r2SCAN meta-GGA predicts that orthorhombic TiAs$_{2}$ (Pnnm) has a volume per atom of 17.2 A^3/atom.
HSE06+D3 gives monoclinic Nb$_{2}$MoO$_{6}$(SeO$_{4}$)$_{2}$ (C2) a volume per atom of 14.3 A^3/atom.
r²SCAN+rVV10 predicts that tetragonal TlZn$_{2}$Ga$_{3}$S$_{8}$ (P-4) has a volume per atom of 21.7 A^3/atom.
DFT (PBEsol) gives PbHfO3 (Pbam) a volume per atom of 13.9 A^3/atom. In experiments on PbHfO3 (Pbam), the volume is 14.10 Å³/atom (100 K, diffraction).
r2SCAN meta-GGA predicts that hexagonal Ni$_{6}$GeSi$_{2}$ (P-62c) has a volume per atom of 11.1 A^3/atom.
r2SCAN meta-GGA predicts that AcPt2Pb2 (P21/m) has a volume per atom of 25.4 A^3/atom.
DFT (PBEsol) predicts that orthorhombic Ni$_{6}$Sn$_{2}$GeSi (Pmm2) has a volume per atom of 13.5 A^3/atom.
r2SCAN meta-GGA gives wurtzite CdSe a volume per atom of 28.9 A^3/atom. Measurements on it find a volume of 28.05 Å³/atom (diffraction).
rev-vdW-DF2 gives trigonal Sr$_{2}$BiI$_{2}$ (P-3m1) a volume per atom of 42.0 A^3/atom.
r2SCAN meta-GGA predicts that Ti2CdN (P63/mmc) has a volume per atom of 14.3 A^3/atom.
r2SCAN meta-GGA gives rock-salt ZnO (Fm-3m) a volume per atom of 9.7 A^3/atom. Experimentally, ZnO (P63mc) has a volume of 11.90 Å³/atom (293 K, diffraction).
r²SCAN+rVV10 gives trigonal Pb$_{2}$(BO$_{3}$)Br (P321) a volume per atom of 20.3 A^3/atom.
r²SCAN+U predicts that Ba2MnTeO6 (Fm-3m) has a volume per atom of 13.9 A^3/atom. Experimentally, it has a volume of 13.82 Å³/atom (2 K, diffraction).
r²SCAN+rVV10 gives rhombohedral SnF$_{3}$ (R-3) a volume per atom of 15.8 A^3/atom.
r²SCAN+rVV10 gives tetragonal KAcRh$_{4}$As$_{4}$ (P4/mmm) a volume per atom of 20.5 A^3/atom.
r2SCAN meta-GGA predicts that tetragonal IrZnB (P4/nmm) has a volume per atom of 11.5 A^3/atom.
r²SCAN+rVV10 predicts that trigonal Ca$_{3}$Bi$_{2}$Cl$_{12}$ (P312) has a volume per atom of 28.6 A^3/atom.
r2SCAN meta-GGA gives tetragonal GdCoC (P4$_{2}$/mmc) a volume per atom of 15.7 A^3/atom.
r²SCAN+rVV10 predicts that cubic AcRh$_{3}$B (Pm-3m) has a volume per atom of 15.9 A^3/atom.
r²SCAN+rVV10 gives trigonal AgCd$_{4}$ (P-3m1) a volume per atom of 20.1 A^3/atom.
r2SCAN meta-GGA gives monoclinic CuAuO$_{2}$ (C2/m) a volume per atom of 12.7 A^3/atom.
r2SCAN meta-GGA gives tetragonal LaCo$_{4}$B$_{4}$ (P4$_{2}$/n) a volume per atom of 10.7 A^3/atom.
DFT (PBE) predicts that hexagonal BaLa$_{4}$Y$_{5}$ (P-6m2) has a volume per atom of 36.1 A^3/atom.
r²SCAN+rVV10 predicts that monoclinic Rh$_{3}$Si$_{2}$Te$_{4}$ (P2$_{1}$/c) has a volume per atom of 20.1 A^3/atom.